Crystal, Space group, System, Functional, Remark, Result, observed
Bi1 In1 S2, R-3m, +2.4% biaxial strain in the (0001) plane, DFT (PBEsol), -, computed band gap 0.00 eV, -
Co1 Ni9 Sn2, P4/mmm, -, r2SCAN meta-GGA, -, near-E_F spin polarization -53.16 %; max. atomic spin moment m_s 2.161 Bohr magnetons, -
Fe2 Ga1 Si1, P4/mmm, -, vdW-DF2, doubtful: it includes the strain energy of another functional's geometry, formation energy from the elements 0.23 eV per atom, -
hexagonal close-packed La, -, -, HSE06 hybrid DFT, -, Debye temperature (elastic) 135.5 K, "La (dhcp, P63/mmc): Debye temperature 142 K"
Br1 Cl2 Cs3, P-6m2, +0.8% uniaxial strain along [0001], DFT (PBEsol), -, electron effective mass 0.40 mₑ, -
Bi1 Pb1 Rb1, P6_3mc, +2% biaxial strain in the (11-20) plane, DFT (PBEsol), -, energy relative to the unstrained structure 3.030 meV atom⁻¹; average in-plane stress (tensile positive) 0.603 GPa, -
Ba3 O4 Sr1, Amm2, -, MS1, -, harmonic average of the effective mass of holes over crystal directions 2.027 mₑ, -
Cu1 K5 P2, R-3m, -, sX-LDA, doubtful, harmonic average of the effective mass of holes over crystal directions 2.629 mₑ, -
Be4 Cd2 Se3 Te3, P3m1, -, r2SCAN meta-GGA, -, "elastic constant C33 131.3 GPa; elastic constant C44 24.13 GPa; Poisson's ratio (Voigt–Reuss–Hill average) 0.287; speed of sound (longitudinal, polycrystalline) 4.286 km/s; S-wave velocity of the polycrystalline material 2.342 km/s; Debye temperature (elastic) 270.8 K", -
IrB2, Pmmn, -, r2SCAN meta-GGA, -, formation energy from the elements -0.11 eV per atom, -
WNiRu, Cmmm, -, DFT (PBEsol), -, mean atomic volume 13.2 A^3/atom, -
Ga1 In1 P2, P3m1, -, MS2, -, computed band gap 1.13 eV, "Ga1 In1 P2 (alloy, F-43m): band gap 1.9 eV (295 K)"